{"compound": "Ag₂ZnSiSe₄", "space_group": "I4̄, tetragonal", "method": "DFT (r2SCAN)", "calculated band gap [eV]": 1.40}
{"compound": "Ba₃Sr₃As₂N₂", "space_group": "P6₃/mmc, hexagonal", "method": "r2SCAN+rVV10", "calculated band gap [eV]": 1.05}
{"compound": "CuZn₂AlTe₄", "space_group": "I4̄2m, tetragonal", "method": "hybrid DFT (HSE06)", "calculated band gap [eV]": 2.15}
{"compound": "Ti₂SnO₆", "space_group": "P4₂/mnm, tetragonal", "method": "DFT (r2SCAN)", "calculated band gap [eV]": 2.05}
{"compound": "wurtz-kesterite Cu₂ZnSiS₄", "method": "an optimally tuned hybrid with spin-orbit coupling", "calculated band gap [eV]": 3.34, "observed": "Cu2ZnSiS4 (orthorhombic, wurtzite-derived, Pmn21): band gap = 2.94 eV"}
{"compound": "zircon-type ScPO₄", "method": "HSE06+D3", "calculated band gap [eV]": 6.81, "observed": "optical gap = 7.5 eV (powder, exciton peak in VUV luminescence excitation spectrum)"}
{"compound": "Rb₂BaPt₂(CN)₈", "space_group": "P4/mmm, tetragonal", "method": "hybrid DFT (HSE06)", "calculated band gap [eV]": 2.80}
{"compound": "SiTeS", "space_group": "P2₁/c, monoclinic", "method": "DD-r2SCANH with spin-orbit coupling", "calculated band gap [eV]": 2.83}
{"compound": "Sr₂Pd₂Cd", "space_group": "Immm, orthorhombic", "method": "DFT (r2SCAN)", "calculated band gap [eV]": 0.00}
{"compound": "CsEr₂Ag₃Te₅", "space_group": "Cmcm, orthorhombic", "method": "HSEsol", "remark": "4f levels left out", "calculated band gap [eV]": 1.58}
{"compound": "AgMgGaSe₃", "space_group": "Cm, monoclinic", "method": "DD-RSH-CAM with spin-orbit coupling", "calculated band gap [eV]": 1.82}
{"compound": "Y2MoO3(SeO3)3", "space_group": "P-1", "method": "hybrid DFT (HSE06)", "calculated band gap [eV]": 4.17}
{"compound": "BaNb₄O₁₀", "space_group": "P1, triclinic", "method": "hybrid DFT (HSE06)", "calculated band gap [eV]": 0.64}
{"compound": "Rb₂TiTeO₆", "space_group": "Fm3̄m, cubic", "method": "hybrid DFT (HSE06)", "calculated band gap [eV]": 2.71}
{"compound": "Cu₂GaBS₄", "space_group": "I4̄, tetragonal", "method": "r2SCANh", "calculated band gap [eV]": 2.91}
{"compound": "Ca₂(CN₂)F₂", "space_group": "P3̄m1, trigonal", "method": "hybrid DFT (HSE06)", "calculated band gap [eV]": 5.44}
{"compound": "ZnAlSbTe", "space_group": "R3m", "method": "DFT (PBEsol)", "calculated band gap [eV]": 1.09}
{"compound": "Sr₂Ta₂O₇", "space_group": "Fd3̄m, cubic", "method": "hybrid DFT (HSE06)", "calculated band gap [eV]": 3.08, "observed": "Sr2Ta2O7 (Cmcm): band gap = 4.6 eV (powder)"}
{"compound": "Zr₃Si", "space_group": "P4₂/n, tetragonal", "method": "DFT (r2SCAN)", "calculated band gap [eV]": 0.00, "observed": "band gap = 0 eV (Ti3P type, a metal, no gap)"}
{"compound": "Sr₂In₂SnS₇", "space_group": "P2₁/m, monoclinic", "method": "DD-r2SCANH with spin-orbit coupling", "calculated band gap [eV]": 1.88}
{"compound": "BaGe₆N₈", "space_group": "Imm2, orthorhombic", "method": "DD-r2SCANH with spin-orbit coupling", "calculated band gap [eV]": 4.79}
{"compound": "ThSbSe", "space_group": "P4/nmm, tetragonal", "method": "rev-vdW-DF2", "calculated band gap [eV]": 0.00}
{"compound": "CuTaO₃", "space_group": "C2/m, monoclinic", "method": "PBE0", "calculated band gap [eV]": 3.74, "observed": "CuTaO3 (R-3c): band gap = 2.23 eV (powder, diffuse reflectance)"}
{"compound": "LiCu₅I₆", "space_group": "C2, monoclinic", "method": "hybrid DFT (HSE06)", "calculated band gap [eV]": 3.01}
{"compound": "MgHg₂ZnS₄", "space_group": "I4̄, tetragonal", "method": "r2SCAN+rVV10", "calculated band gap [eV]": 1.33}
{"compound": "NaPdPS₄", "space_group": "I4/mcm, tetragonal", "method": "hybrid DFT (HSE06)", "calculated band gap [eV]": 2.18}
{"compound": "Y2AgAl3", "space_group": "Cm", "method": "DFT (r2SCAN)", "calculated band gap [eV]": 0.00}
{"compound": "BeCdGe2As4", "space_group": "I-42m", "method": "hybrid DFT (HSE06)", "calculated band gap [eV]": 0.21}
{"compound": "Nb₂Ga₃", "space_group": "P4/m, tetragonal", "method": "DFT (r2SCAN)", "calculated band gap [eV]": 0.00}
{"compound": "Ba₃SiBr₂", "space_group": "Immm, orthorhombic", "method": "TASK", "calculated band gap [eV]": 0.57}
{"compound": "LiNb₈O₁₀", "space_group": "I4₁/amd, tetragonal", "method": "r2SCANh", "calculated band gap [eV]": 0.00}
{"compound": "Na₂C₂O₄", "space_group": "P2₁/c, monoclinic", "method": "DFT (r2SCAN)", "calculated band gap [eV]": 3.86}